Relaxed structures from a DFT study of Cd on Ti's site in PbTiO3 (P4mm)

They can include metastable forms and reference structures, such as a clean host or a free molecule. Learned potentials proposed many of the starting structures, and made any amorphous part.

A periodic cell (CdO36Pb12Ti11, charge -2), relaxed in r2SCAN with forces of up to 0.10 eV/Å left:
60
Lattice="7.6846 -3.8423 4.4826 3.8423 7.6846 -4.4826 -3.8423 7.6846 4.4826" pbc="T T T"
Pb 3.854 7.7 -4.406
O 3.829 5.725 -2.837
Ti 5.768 5.737 -2.371
O 1.94 1.936 -0.663
O 1.921 5.811 -0.655
O 5.767 5.811 -0.602
O 1.971 9.594 -0.608
Pb 0.021 3.823 0.099
Pb 3.81 3.827 0.114
Pb 7.693 3.843 0.054
Pb 0.003 7.669 0.083
Pb 3.905 7.727 0.136
Pb 7.631 7.735 0.135
Pb -0.008 11.547 0.055
Pb 3.898 11.476 0.131
O -0.152 1.918 1.541
O 1.911 -0.152 1.55
O 3.988 1.925 1.573
O 7.69 1.907 1.628
O 9.564 3.834 1.637
O 1.92 3.998 1.565
O -0.004 9.599 1.638
O 5.79 -0.005 1.672
O 5.801 3.854 1.678
O 0.003 5.8 1.676
O 3.865 5.792 1.701
O 7.665 5.769 1.662
O 1.919 7.698 1.653
O 1.911 11.505 1.653
O 5.777 7.649 1.793
O 3.808 9.601 1.77
Ti 5.784 1.925 2.122
Ti 9.61 1.93 2.073
Ti 1.931 5.789 2.142
Ti 9.58 5.767 2.104
Ti 1.904 9.607 2.128
Ti 5.768 9.609 2.089
Ti 5.764 5.739 2.169
Cd 1.911 1.918 2.319
O 5.707 -1.87 3.903
O 5.743 1.937 3.893
O -1.876 5.699 3.903
O 1.928 5.717 3.908
O 5.777 5.723 3.933
O 1.932 9.61 3.884
O 5.745 9.583 3.894
O 1.929 1.926 4.451
Pb 3.848 7.695 4.549
Pb 3.784 3.778 4.63
Pb -0.03 7.711 4.593
O 5.75 7.677 6.113
O 5.738 0.02 6.159
O 5.764 3.832 6.158
O 0.013 5.73 6.166
O 3.834 5.755 6.153
O 3.879 1.931 6.275
O 1.924 3.876 6.281
Ti 5.754 5.754 6.547
Ti 5.791 1.905 6.632
Ti 1.908 5.792 6.63

A periodic cell (CdO36Pb12Ti11), relaxed in r2SCAN with forces of up to 0.19 eV/Å left:
60
Lattice="7.6846 -3.8423 4.4826 3.8423 7.6846 -4.4826 -3.8423 7.6846 4.4826" pbc="T T T"
Pb 3.833 7.719 -4.396
O 3.855 5.778 -2.82
Ti 5.827 5.836 -2.472
O 1.993 2.02 -0.696
O 6.082 6.119 -0.698
O 1.924 5.803 -0.648
O 1.935 9.562 -0.572
Pb 0.024 3.826 0.073
Pb 3.775 3.808 0.051
Pb 7.606 3.826 0.081
Pb 0.05 7.679 0.117
Pb 3.95 7.658 0.115
Pb 0.009 11.568 0.089
Pb 3.852 11.552 0.075
Pb 7.658 7.641 0.332
O 1.928 -0.108 1.368
O 3.996 1.937 1.412
O 5.757 -0.007 1.549
O -0.184 1.953 1.536
O 1.96 3.983 1.513
O 9.528 3.852 1.63
O 1.908 7.677 1.633
O 3.881 9.547 1.626
O 0.022 9.602 1.62
O 1.984 11.539 1.632
O 7.651 1.888 1.702
O -0.018 5.734 1.659
O 3.893 5.809 1.697
O 7.637 5.79 1.669
O 5.802 3.838 1.797
O 5.829 7.628 1.895
Ti 1.956 9.617 2.043
Ti 5.711 1.869 2.128
Ti 9.585 1.93 2.086
Ti 9.574 5.719 2.145
Ti 1.944 5.77 2.119
Ti 5.766 9.612 2.173
Cd 1.93 1.917 2.268
Ti 5.722 5.705 2.284
O 5.368 -1.589 3.824
O 2.017 9.62 3.794
O 5.419 1.641 3.893
O -1.83 5.634 3.914
O 1.951 5.696 3.878
O 5.679 9.626 3.948
O 5.717 5.694 4.045
O 2.356 1.47 4.338
Pb -0.015 7.778 4.42
Pb 3.832 7.725 4.532
Pb 3.809 3.78 4.672
O 0.021 5.747 5.963
O 5.62 0.002 6.129
O 5.76 7.703 6.108
O 5.765 3.823 6.193
O 1.886 3.852 6.235
O 3.799 5.758 6.244
O 3.865 1.955 6.398
Ti 5.747 5.791 6.518
Ti 5.788 1.924 6.649
Ti 1.853 5.838 6.558

A periodic cell (CdO36Pb12Ti11, charge -1, atomic moments summing to 0.9 μB), relaxed in r2SCAN with forces of up to 0.16 eV/Å left:
60
Lattice="7.6846 -3.8423 4.4826 3.8423 7.6846 -4.4826 -3.8423 7.6846 4.4826" pbc="T T T"
Pb 3.834 7.722 -4.406
O 3.835 5.741 -2.859
Ti 5.777 5.783 -2.43
O 1.976 1.99 -0.686
O 1.932 5.799 -0.67
O 5.859 5.92 -0.654
O 1.948 9.588 -0.609
Pb 0.024 3.826 0.075
Pb 3.796 3.81 0.085
Pb 7.652 3.847 0.051
Pb 0.011 7.661 0.088
Pb 3.893 7.671 0.109
Pb -0.007 11.55 0.052
Pb 3.847 11.551 0.101
Pb 7.613 7.703 0.243
O 1.915 -0.128 1.462
O -0.167 1.937 1.52
O 3.991 1.93 1.513
O 1.938 3.997 1.527
O 5.777 -0.01 1.639
O 7.675 1.901 1.647
O 9.554 3.844 1.622
O 1.915 7.687 1.633
O 0.011 9.603 1.609
O 1.945 11.518 1.619
O 5.8 3.852 1.709
O -0.003 5.771 1.66
O 3.871 5.797 1.694
O 7.649 5.783 1.66
O 3.842 9.576 1.679
O 5.784 7.639 1.86
Ti 5.763 1.912 2.128
Ti 9.601 1.928 2.062
Ti 9.576 5.749 2.108
Ti 1.933 5.779 2.131
Ti 1.925 9.607 2.072
Ti 5.759 9.609 2.139
Ti 5.739 5.724 2.214
Cd 1.906 1.929 2.274
O 1.968 9.608 3.826
O 5.613 -1.827 3.867
O 5.658 1.872 3.904
O -1.825 5.653 3.907
O 1.932 5.714 3.895
O 5.703 9.618 3.925
O 5.752 5.692 3.977
O 2.127 1.698 4.402
Pb 3.83 7.711 4.544
Pb -0.025 7.75 4.532
Pb 3.822 3.79 4.642
O 5.697 0.017 6.133
O 0.014 5.728 6.075
O 5.751 7.686 6.092
O 1.904 3.849 6.218
O 5.775 3.83 6.177
O 3.828 5.745 6.184
O 3.874 1.946 6.345
Ti 5.761 5.774 6.528
Ti 5.793 1.913 6.638
Ti 1.898 5.796 6.591

A periodic cell (CdO69Pb23Ti22, charge -2), relaxed in r2SCAN with forces of up to 0.11 eV/Å left:
115
Lattice="-11.5269 3.8423 0 0 -11.5269 4.4826 -3.8423 7.6846 8.9651" pbc="T T T"
Pb -11.498 3.869 0.134
O -9.602 -0.018 1.639
O -9.603 3.68 1.575
O -3.843 -1.948 1.671
O -5.748 -0.01 1.672
O -1.956 -0.025 1.697
O -11.54 1.873 1.706
O -7.664 1.875 1.697
O -3.855 1.901 1.663
Ti -9.61 -1.916 2.103
Ti -5.759 -1.92 2.113
Ti -1.916 -1.923 2.141
Ti -9.6 1.89 2.143
Ti -5.762 1.924 2.141
Ti -1.95 1.918 2.144
O -9.6 -5.76 3.831
O -5.714 -5.76 3.856
O -1.937 -5.749 3.888
O -9.605 -1.867 3.854
O -5.752 -1.906 3.873
O -1.928 -1.923 3.902
O -9.6 1.946 3.913
O -5.756 1.912 3.903
O -1.897 1.913 3.916
O -9.601 5.763 4.461
Pb -7.711 -7.652 4.618
Pb -3.845 -7.68 4.589
Pb -11.506 -3.868 4.61
Pb -7.713 -3.865 4.609
Pb -3.85 -3.834 4.585
Pb -11.537 0.01 4.582
Pb -7.679 0.005 4.58
Pb -3.829 -0.001 4.583
Pb -3.847 3.839 4.58
Pb -11.484 3.886 4.632
Pb -7.733 3.886 4.63
O -9.608 -3.682 6.049
O -11.687 -5.764 6.054
O -7.524 -5.754 6.058
O -3.83 -5.74 6.145
O -9.611 0.012 6.138
O -5.723 -7.694 6.193
O -1.961 -7.667 6.184
O -5.728 -3.815 6.179
O -1.936 -3.827 6.164
O -11.547 -1.875 6.173
O -7.667 -1.873 6.175
O -3.838 -1.895 6.161
O -5.747 0.007 6.154
O -11.532 1.92 6.185
O -7.684 1.913 6.177
O -3.851 1.925 6.158
O -13.452 3.845 6.182
O -5.756 3.84 6.176
O -13.455 7.676 6.154
O -9.604 3.799 6.275
O -11.569 5.762 6.278
O -7.642 5.762 6.28
Ti -5.735 -5.756 6.632
Ti -1.92 -5.76 6.624
Ti -9.606 -1.897 6.622
Ti -5.764 -1.916 6.623
Ti -1.926 -1.919 6.624
Ti -9.607 1.901 6.644
Ti -5.769 1.918 6.615
Ti -13.472 5.763 6.644
Ti -9.604 5.765 6.573
Ti -5.743 5.759 6.648
Cd -9.607 -5.764 6.81
O -13.45 9.553 8.344
O -5.787 -5.758 8.403
O -9.609 -1.952 8.392
O -13.456 -1.917 8.384
O -5.76 -1.915 8.382
O -13.458 1.913 8.384
O -9.606 1.877 8.405
O -5.763 1.908 8.371
O -9.609 5.749 8.381
O -5.73 5.745 8.408
O -13.489 5.761 8.404
Pb -11.504 3.865 9.047
Pb -7.698 3.861 9.049
Pb -11.497 7.674 9.048
Pb -11.482 -3.896 9.107
Pb -7.738 -3.9 9.108
Pb -3.864 -3.85 9.065
Pb -11.528 -0.022 9.066
Pb -7.684 -0.019 9.062
Pb -3.856 -0.001 9.07
Pb -3.85 3.848 9.071
Pb -7.696 7.661 9.056
O -3.837 -5.769 10.633
O -7.693 -1.92 10.64
O -3.851 -1.923 10.631
O -13.451 -0.007 10.626
O -9.606 -0.001 10.637
O -5.773 -0.001 10.639
O -11.523 1.916 10.624
O -7.684 1.913 10.616
O -3.856 1.916 10.642
O -13.449 3.844 10.621
O -9.608 3.838 10.626
O -5.783 3.832 10.643
O -11.523 5.759 10.63
O -5.759 -3.85 10.657
O -11.522 -1.921 10.652
O -9.607 -3.804 10.76
Ti -13.446 1.921 11.046
Ti -13.443 -1.933 11.079
Ti -9.605 -1.901 11.131
Ti -5.777 -1.926 11.083
Ti -9.599 1.92 11.069
Ti -5.772 1.924 11.096
O -5.814 -1.925 12.832
O -9.597 -1.895 12.889

A periodic cell (CdO69Pb23Ti22), relaxed in r2SCAN with forces of up to 0.11 eV/Å left:
115
Lattice="-11.5269 3.8423 0 0 -11.5269 4.4826 -3.8423 7.6846 8.9651" pbc="T T T"
Pb -11.537 3.898 0.138
O -9.586 3.696 1.453
O -7.679 1.905 1.553
O -3.856 -1.942 1.701
O -9.593 0.014 1.711
O -1.981 -0.014 1.746
O -3.902 1.938 1.748
O -5.784 0.023 1.763
O -11.517 1.911 1.825
Ti -5.771 -1.902 2.144
Ti -9.555 1.973 2.125
Ti -5.844 1.983 2.102
Ti -9.611 -1.889 2.151
Ti -1.916 -1.911 2.179
Ti -1.973 1.911 2.198
O -9.633 -5.73 3.829
O -5.683 -5.741 3.835
O -1.928 -5.716 3.916
O -9.616 -1.858 3.902
O -5.752 -1.922 3.905
O -1.982 -1.899 3.947
O -9.302 2.24 3.898
O -6.104 2.251 3.871
O -1.927 1.902 3.967
O -9.153 5.288 4.368
Pb -7.734 -7.627 4.461
Pb -3.836 -7.688 4.572
Pb -11.513 -3.889 4.648
Pb -7.753 -3.852 4.578
Pb -3.896 -3.874 4.607
Pb -11.59 -0.052 4.623
Pb -3.816 -0.067 4.595
Pb -7.696 -0.001 4.59
Pb -11.471 3.823 4.638
Pb -3.879 3.832 4.552
Pb -7.683 3.79 4.836
O -7.551 -5.771 5.924
O -5.766 -7.701 6.036
O -11.692 -5.776 6.118
O -9.61 -3.691 6.095
O -9.599 0.039 6.144
O -13.417 7.661 6.088
O -1.962 -7.669 6.215
O -3.869 -5.768 6.215
O -1.953 -3.832 6.182
O -11.562 -1.854 6.187
O -7.675 -1.859 6.202
O -3.867 -1.89 6.173
O -5.771 0.027 6.176
O -11.532 1.941 6.212
O -7.69 1.959 6.183
O -3.865 1.973 6.157
O -13.483 3.837 6.163
O -5.858 3.842 6.162
O -11.509 5.72 6.17
O -5.761 -3.846 6.278
O -9.569 3.782 6.41
O -7.638 5.772 6.418
Ti -5.824 -5.821 6.599
Ti -1.95 -5.785 6.647
Ti -9.61 -1.895 6.639
Ti -1.958 -1.933 6.634
Ti -13.441 5.754 6.578
Ti -5.794 -1.951 6.654
Ti -9.645 1.884 6.727
Ti -5.729 1.881 6.663
Ti -9.587 5.744 6.66
Ti -5.74 5.782 6.721
Cd -9.593 -5.782 6.799
O -13.457 5.781 8.334
O -13.491 9.499 8.319
O -6.08 -6.06 8.368
O -13.44 -1.961 8.412
O -9.625 -1.931 8.406
O -5.768 -1.922 8.411
O -13.508 1.892 8.394
O -5.734 1.897 8.411
O -9.65 5.806 8.431
O -9.619 1.821 8.483
O -5.677 5.755 8.474
Pb -11.537 7.675 9.037
Pb -7.679 -3.938 9.111
Pb -11.556 -3.821 9.09
Pb -3.834 -3.82 9.082
Pb -11.522 -0.023 9.079
Pb -7.679 -0.032 9.079
Pb -3.844 0.028 9.078
Pb -11.522 3.875 9.081
Pb -7.679 3.877 9.099
Pb -3.82 3.879 9.119
Pb -7.715 7.7 9.122
O -3.869 -5.842 10.619
O -9.608 -3.884 10.626
O -5.746 -3.879 10.64
O -11.53 -1.963 10.625
O -7.683 -1.964 10.621
O -3.857 -1.94 10.608
O -13.483 -0.027 10.636
O -11.537 1.897 10.644
O -7.669 1.913 10.627
O -9.618 3.845 10.623
O -13.46 3.856 10.627
O -9.603 -0.034 10.665
O -5.768 -0.004 10.675
O -3.846 1.929 10.669
O -5.772 3.846 10.684
O -11.538 5.755 10.656
Ti -13.455 1.941 11.047
Ti -9.588 1.923 11.05
Ti -13.473 -1.948 11.061
Ti -9.591 -1.946 11.085
Ti -5.776 -1.92 11.084
Ti -5.764 1.933 11.117
O -9.567 -1.982 12.838
O -5.821 -1.944 12.832

A periodic cell (CdO69Pb23Ti22, charge -1, atomic moments summing to 0.9 μB), relaxed in r2SCAN:
115
Lattice="-11.5269 3.8423 0 0 -11.5269 4.4826 -3.8423 7.6846 8.9651" pbc="T T T"
Pb -11.488 3.879 0.141
O -9.59 3.684 1.581
O -3.838 -1.952 1.67
O -9.596 -0.016 1.651
O -5.739 -0.011 1.674
O -1.951 -0.026 1.707
O -11.531 1.875 1.727
O -7.656 1.875 1.712
O -3.85 1.904 1.668
Ti -9.601 -1.911 2.113
Ti -5.752 -1.915 2.117
Ti -1.907 -1.918 2.145
Ti -9.593 1.895 2.157
Ti -5.761 1.924 2.151
Ti -1.948 1.914 2.156
O -9.592 -5.763 3.843
O -5.701 -5.757 3.85
O -1.939 -5.745 3.892
O -9.598 -1.863 3.864
O -5.737 -1.909 3.878
O -1.932 -1.928 3.909
O -5.74 1.901 3.913
O -1.894 1.904 3.928
O -9.589 1.964 3.93
O -9.552 5.687 4.473
Pb -3.839 -7.681 4.598
Pb -7.704 -7.643 4.625
Pb -11.498 -3.87 4.617
Pb -7.702 -3.872 4.612
Pb -3.842 -3.839 4.594
Pb -11.536 0.002 4.604
Pb -7.67 0.009 4.604
Pb -3.827 -0.014 4.596
Pb -3.855 3.823 4.604
Pb -7.756 3.892 4.643
Pb -11.474 3.879 4.659
O -9.597 -3.682 6.046
O -11.682 -5.763 6.061
O -7.518 -5.756 6.058
O -9.61 0.013 6.142
O -13.438 7.67 6.141
O -5.717 -7.697 6.203
O -1.956 -7.667 6.19
O -3.825 -5.739 6.163
O -5.723 -3.812 6.192
O -1.93 -3.83 6.171
O -11.542 -1.878 6.176
O -7.656 -1.864 6.196
O -3.83 -1.898 6.171
O -5.731 0.008 6.16
O -11.524 1.918 6.203
O -7.681 1.893 6.214
O -3.842 1.928 6.171
O -13.447 3.845 6.195
O -5.743 3.838 6.201
O -9.597 3.791 6.326
O -11.557 5.758 6.284
O -7.633 5.766 6.317
Ti -5.73 -5.759 6.644
Ti -1.91 -5.773 6.634
Ti -9.596 -1.895 6.627
Ti -5.757 -1.921 6.64
Ti -1.922 -1.926 6.636
Ti -5.766 1.915 6.63
Ti -13.466 5.755 6.649
Ti -9.603 5.764 6.592
Ti -9.603 1.9 6.677
Ti -5.741 5.75 6.667
Cd -9.606 -5.751 6.821
O -13.448 9.542 8.345
O -5.798 -5.764 8.415
O -13.43 -1.934 8.396
O -9.607 -1.947 8.398
O -5.745 -1.92 8.402
O -9.607 1.847 8.439
O -13.461 1.904 8.397
O -5.748 1.895 8.389
O -5.71 5.743 8.429
O -13.486 5.768 8.412
O -9.609 5.77 8.402
Pb -11.505 -3.879 9.129
Pb -7.72 -3.906 9.136
Pb -3.858 -3.846 9.079
Pb -11.517 -0.022 9.072
Pb -7.673 -0.015 9.067
Pb -3.844 0.006 9.081
Pb -11.497 3.875 9.059
Pb -7.683 3.872 9.062
Pb -3.838 3.858 9.08
Pb -11.498 7.689 9.057
Pb -7.69 7.67 9.068
O -3.829 -5.777 10.64
O -11.514 -1.932 10.642
O -7.686 -1.927 10.645
O -3.84 -1.926 10.636
O -13.442 -0.012 10.632
O -9.6 -0.008 10.643
O -5.763 -0.004 10.642
O -11.518 1.913 10.627
O -7.675 1.91 10.616
O -13.441 3.842 10.623
O -9.604 3.838 10.614
O -5.776 3.829 10.644
O -11.518 5.761 10.634
O -5.747 -3.856 10.655
O -9.599 -3.814 10.743
O -3.847 1.916 10.653
Ti -13.444 -1.932 11.078
Ti -9.597 -1.904 11.128
Ti -5.766 -1.926 11.085
Ti -13.434 1.922 11.054
Ti -9.589 1.922 11.061
Ti -5.765 1.927 11.097
O -5.806 -1.931 12.834
O -9.587 -1.907 12.887

A periodic cell (CdO36Pb12Ti11), relaxed in r2SCAN with forces of up to 0.22 eV/Å left:
60
Lattice="7.6846 -3.8423 4.4826 3.8423 7.6846 -4.4826 -3.8423 7.6846 4.4826" pbc="T T T"
Pb 3.843 7.738 -4.394
O 3.812 5.699 -2.761
Ti 5.749 5.767 -2.339
O 1.585 2.272 -0.762
O 1.53 5.43 -0.774
O 5.768 5.813 -0.568
O 1.972 9.6 -0.549
Pb 7.678 3.852 -0.005
O 5.664 9.539 -0.024
Pb 0.042 11.578 0.02
Pb 3.779 3.83 0.1
Pb 0.013 7.667 0.097
Pb 7.69 7.717 0.105
Pb -0.018 3.854 0.232
Pb 3.965 7.779 0.154
Pb 3.878 11.497 0.152
O 5.838 0.009 1.388
O 7.732 1.908 1.354
O -0.152 1.98 1.52
O 1.817 3.995 1.501
O 1.884 -0.127 1.556
O 4.027 1.942 1.616
O 7.726 5.824 1.624
O 5.911 3.829 1.673
O 9.588 3.842 1.708
O -0.011 5.78 1.654
O 1.899 7.684 1.745
O -0.027 9.624 1.718
O 1.935 11.535 1.676
O 3.841 5.69 1.765
O 5.747 7.627 1.81
O 3.813 9.597 1.839
Ti 5.877 1.867 1.968
Ti 9.567 1.868 1.975
Ti 5.796 5.712 2.141
Ti 5.805 9.629 2.073
Ti 9.58 5.738 2.168
Ti 1.936 5.804 2.181
Ti 1.887 9.648 2.154
Cd 1.928 1.945 2.331
O 6.134 -1.489 3.716
O 6.159 1.581 3.747
O -1.893 5.718 3.933
O 1.88 5.653 3.938
O 5.854 5.655 3.898
O 5.856 9.622 3.879
O 1.914 9.726 3.909
Pb 3.924 7.727 4.304
Pb 3.827 3.808 4.587
Pb -0.067 7.705 4.614
O 3.865 5.759 5.88
O 5.743 7.678 5.902
O 5.809 0.036 6.131
O 3.909 1.887 6.194
O 5.75 3.847 6.177
O 0.053 5.794 6.207
O 1.995 3.897 6.264
Ti 5.716 5.835 6.462
Ti 2.001 5.866 6.457
Ti 5.784 1.94 6.667

A periodic cell (CdO36Pb12Ti11), relaxed in HSE06 with forces of up to 0.18 eV/Å left:
60
Lattice="7.6846 -3.8423 4.4826 3.8423 7.6846 -4.4826 -3.8423 7.6846 4.4826" pbc="T T T"
Pb 3.84 7.708 -4.361
O 3.851 5.777 -2.815
Ti 5.827 5.835 -2.453
O 1.983 2.014 -0.709
O 1.92 5.798 -0.677
O 6.078 6.099 -0.723
O 1.92 9.57 -0.609
Pb 0.021 3.834 0.104
Pb 3.785 3.808 0.084
Pb 7.609 3.819 0.11
Pb 0.035 7.686 0.145
Pb 3.956 7.657 0.144
Pb 0.005 11.563 0.124
Pb 3.853 11.562 0.11
Pb 7.644 7.634 0.363
O 1.931 -0.12 1.376
O 4.014 1.94 1.407
O 1.965 3.985 1.518
O 5.757 -0.012 1.552
O -0.19 1.961 1.556
O 9.523 3.85 1.636
O 7.634 5.8 1.64
O 1.908 7.674 1.615
O 3.886 9.545 1.61
O 0.02 9.605 1.627
O 1.988 11.537 1.628
O 7.651 1.884 1.692
O -0.03 5.727 1.659
O 3.893 5.814 1.694
O 5.806 3.846 1.793
O 5.833 7.629 1.885
Ti 1.958 9.616 2.042
Ti 5.716 1.872 2.142
Ti 9.583 1.926 2.096
Ti 9.575 5.712 2.148
Ti 1.938 5.77 2.115
Ti 5.77 9.612 2.18
Cd 1.946 1.913 2.257
Ti 5.715 5.707 2.278
O 5.352 -1.574 3.804
O 1.95 5.707 3.835
O 2.022 9.611 3.752
O 5.447 1.663 3.862
O -1.835 5.641 3.879
O 5.673 9.626 3.912
O 5.721 5.697 4.005
O 2.416 1.422 4.283
Pb -0.006 7.77 4.447
Pb 3.829 7.716 4.569
Pb 3.81 3.784 4.712
O 0.023 5.746 5.967
O 5.587 0.006 6.104
O 5.761 7.699 6.114
O 5.766 3.831 6.195
O 1.881 3.852 6.226
O 3.796 5.758 6.252
O 3.86 1.97 6.394
Ti 5.744 5.795 6.543
Ti 1.845 5.848 6.581
Ti 5.776 1.933 6.652

A periodic cell (CdO36Pb12Ti11, charge -2), relaxed in HSE06:
60
Lattice="7.6846 -3.8423 4.4826 3.8423 7.6846 -4.4826 -3.8423 7.6846 4.4826" pbc="T T T"
Pb 3.859 7.708 -4.365
O 3.825 5.724 -2.845
Ti 5.77 5.736 -2.374
O 1.937 1.938 -0.687
O 1.922 5.806 -0.69
O 5.771 5.805 -0.643
O 1.962 9.592 -0.64
Pb 0.02 3.82 0.139
Pb 3.811 3.826 0.148
Pb 7.691 3.845 0.09
Pb -0.002 7.666 0.121
Pb -0.011 11.548 0.089
Pb 3.91 7.73 0.163
Pb 7.63 7.737 0.163
Pb 3.904 11.475 0.156
O 1.915 -0.159 1.548
O -0.161 1.92 1.544
O 3.997 1.926 1.57
O 7.689 1.905 1.619
O 9.565 3.832 1.632
O 1.922 4.01 1.559
O -0.006 9.599 1.638
O 1.911 11.503 1.646
O 5.79 -0.009 1.671
O 5.802 3.856 1.68
O -0.002 5.8 1.675
O 3.868 5.792 1.7
O 7.665 5.769 1.664
O 1.918 7.699 1.65
O 5.778 7.646 1.779
O 3.804 9.6 1.755
Ti 5.786 1.924 2.128
Ti 9.609 1.929 2.08
Ti 1.931 5.792 2.143
Ti 9.577 5.769 2.111
Ti 1.904 9.608 2.131
Ti 5.767 9.607 2.089
Ti 5.764 5.741 2.176
Cd 1.912 1.921 2.324
O 1.925 9.609 3.848
O 5.711 -1.873 3.871
O 5.745 1.935 3.861
O -1.874 5.703 3.876
O 1.929 5.719 3.872
O 5.774 5.721 3.903
O 5.741 9.584 3.854
O 1.931 1.92 4.443
Pb -0.03 7.712 4.629
Pb 3.846 7.692 4.583
Pb 3.782 3.776 4.66
O 5.748 7.676 6.106
O 5.74 0.024 6.162
O 5.765 3.836 6.16
O 0.018 5.729 6.16
O 3.837 5.753 6.158
O 3.88 1.933 6.266
O 1.925 3.874 6.264
Ti 5.788 1.909 6.643
Ti 1.911 5.788 6.637
Ti 5.754 5.756 6.561

A periodic cell (CdO36Pb12Ti11, charge -1, net moment 1 μB), relaxed in HSE06 with forces of up to 0.12 eV/Å left:
60
Lattice="7.6846 -3.8423 4.4826 3.8423 7.6846 -4.4826 -3.8423 7.6846 4.4826" pbc="T T T"
Pb 3.846 7.726 -4.358
O 3.834 5.741 -2.841
Ti 5.777 5.779 -2.402
O 1.965 1.976 -0.686
O 1.931 5.817 -0.689
O 5.851 5.899 -0.669
O 1.939 9.593 -0.639
Pb 0.011 3.836 0.117
Pb 3.808 3.821 0.128
Pb 7.648 3.859 0.095
Pb 0.005 7.668 0.126
Pb -0.004 11.546 0.104
Pb 3.85 11.557 0.147
Pb 3.899 7.678 0.154
Pb 7.591 7.733 0.313
O 1.925 -0.142 1.487
O -0.171 1.946 1.548
O 4.011 1.938 1.518
O 1.941 4.007 1.54
O 9.546 3.848 1.637
O 1.916 7.689 1.635
O 0.009 9.606 1.636
O 1.95 11.516 1.621
O 5.779 -0.011 1.658
O 7.674 1.903 1.654
O 5.807 3.863 1.721
O -0.009 5.774 1.67
O 3.873 5.808 1.706
O 7.644 5.805 1.652
O 3.848 9.579 1.682
O 5.787 7.646 1.876
Ti 9.597 1.933 2.081
Ti 9.574 5.747 2.115
Ti 1.928 5.783 2.14
Ti 1.932 9.608 2.09
Ti 5.769 1.918 2.151
Ti 5.732 5.73 2.23
Ti 5.756 9.617 2.167
Cd 1.921 1.932 2.272
O 1.974 9.613 3.803
O 5.623 -1.837 3.851
O 5.672 1.893 3.884
O -1.824 5.651 3.885
O 1.932 5.718 3.866
O 5.697 9.625 3.907
O 5.748 5.692 3.957
O 2.172 1.658 4.382
Pb -0.01 7.739 4.577
Pb 3.826 7.701 4.598
Pb 3.828 3.798 4.687
O 5.679 0.024 6.118
O 0.019 5.718 6.086
O 5.751 7.685 6.114
O 1.911 3.845 6.221
O 5.771 3.833 6.191
O 3.829 5.742 6.194
O 3.87 1.949 6.36
Ti 1.897 5.795 6.619
Ti 5.762 5.777 6.564
Ti 5.788 1.919 6.654

A periodic cell (CdO36Pb12Ti11), relaxed in DD-RSH-CAM with forces of up to 0.10 eV/Å left:
60
Lattice="7.6846 -3.8423 4.4826 3.8423 7.6846 -4.4826 -3.8423 7.6846 4.4826" pbc="T T T"
Pb 3.843 7.702 -4.341
O 3.849 5.775 -2.815
Ti 5.829 5.827 -2.448
O 1.988 2.012 -0.716
O 1.915 5.792 -0.688
O 6.074 6.086 -0.735
O 1.905 9.574 -0.624
Pb 0.024 3.832 0.126
Pb 3.778 3.8 0.11
Pb 7.611 3.814 0.131
Pb 0.001 11.564 0.131
Pb 3.853 11.572 0.123
Pb 0.034 7.695 0.154
Pb 3.959 7.655 0.168
Pb 7.643 7.622 0.364
O 1.932 -0.134 1.385
O 4.025 1.939 1.417
O 1.963 3.993 1.527
O 5.757 -0.012 1.561
O -0.201 1.958 1.566
O 9.521 3.847 1.645
O 7.631 5.808 1.628
O 1.909 7.677 1.606
O 3.889 9.547 1.609
O 0.02 9.608 1.625
O 1.988 11.535 1.622
O 7.654 1.883 1.683
O -0.036 5.731 1.659
O 3.891 5.817 1.704
O 5.809 3.851 1.793
O 5.832 7.629 1.872
Ti 1.96 9.613 2.036
Ti 5.726 1.876 2.145
Ti 9.583 1.924 2.098
Ti 9.566 5.712 2.143
Ti 1.933 5.777 2.112
Ti 5.772 9.611 2.177
Cd 1.95 1.908 2.257
Ti 5.715 5.71 2.272
O 2.022 9.607 3.734
O 5.343 -1.565 3.793
O 1.937 5.721 3.82
O 5.471 1.674 3.851
O -1.836 5.641 3.862
O 5.676 9.624 3.894
O 5.729 5.703 3.99
O 2.447 1.389 4.276
Pb -0.007 7.774 4.462
Pb 3.827 7.715 4.582
Pb 3.812 3.793 4.732
O 0.025 5.745 5.972
O 5.577 0.01 6.092
O 5.762 7.697 6.118
O 5.762 3.833 6.192
O 1.884 3.854 6.222
O 3.797 5.761 6.244
O 3.858 1.972 6.379
Ti 5.744 5.795 6.546
Ti 5.768 1.936 6.647
Ti 1.844 5.851 6.584

A periodic cell (CdO36Pb12Ti11, charge -2), relaxed in DD-RSH-CAM with forces of up to 0.13 eV/Å left:
60
Lattice="7.6846 -3.8423 4.4826 3.8423 7.6846 -4.4826 -3.8423 7.6846 4.4826" pbc="T T T"
Pb 3.86 7.71 -4.345
O 3.824 5.722 -2.845
Ti 5.77 5.728 -2.377
O 1.936 1.938 -0.7
O 1.919 5.804 -0.708
O 5.772 5.799 -0.66
O 1.956 9.592 -0.655
Pb 7.691 3.845 0.104
Pb -0.005 7.666 0.136
Pb -0.013 11.549 0.102
Pb 0.019 3.819 0.16
Pb 3.811 3.825 0.169
Pb 3.912 7.729 0.178
Pb 7.631 7.738 0.179
Pb 3.905 11.477 0.17
O 1.916 -0.17 1.553
O -0.172 1.921 1.55
O 4.01 1.926 1.573
O 7.692 1.905 1.614
O 9.563 3.831 1.632
O 1.923 4.022 1.564
O 1.917 7.702 1.649
O -0.007 9.599 1.64
O 1.911 11.501 1.643
O 5.793 -0.01 1.676
O 5.805 3.857 1.685
O -0.003 5.803 1.68
O 3.869 5.794 1.703
O 7.662 5.769 1.662
O 3.802 9.6 1.745
O 5.778 7.644 1.77
Ti 5.794 1.924 2.127
Ti 9.608 1.928 2.076
Ti 1.93 5.799 2.142
Ti 9.57 5.769 2.109
Ti 1.905 9.608 2.128
Ti 5.767 9.607 2.076
Ti 5.764 5.742 2.175
Cd 1.913 1.921 2.327
O 5.751 1.936 3.847
O 1.925 9.609 3.831
O 5.74 9.582 3.83
O 5.713 -1.876 3.856
O -1.878 5.705 3.862
O 1.93 5.724 3.858
O 5.776 5.724 3.889
O 1.931 1.919 4.453
Pb -0.029 7.712 4.649
Pb 3.845 7.69 4.597
Pb 3.782 3.777 4.677
O 5.747 7.675 6.104
O 5.739 0.025 6.165
O 5.765 3.837 6.161
O 0.019 5.728 6.161
O 3.838 5.754 6.158
O 3.881 1.933 6.257
O 1.926 3.876 6.254
Ti 5.785 1.911 6.642
Ti 1.913 5.786 6.635
Ti 5.754 5.756 6.56
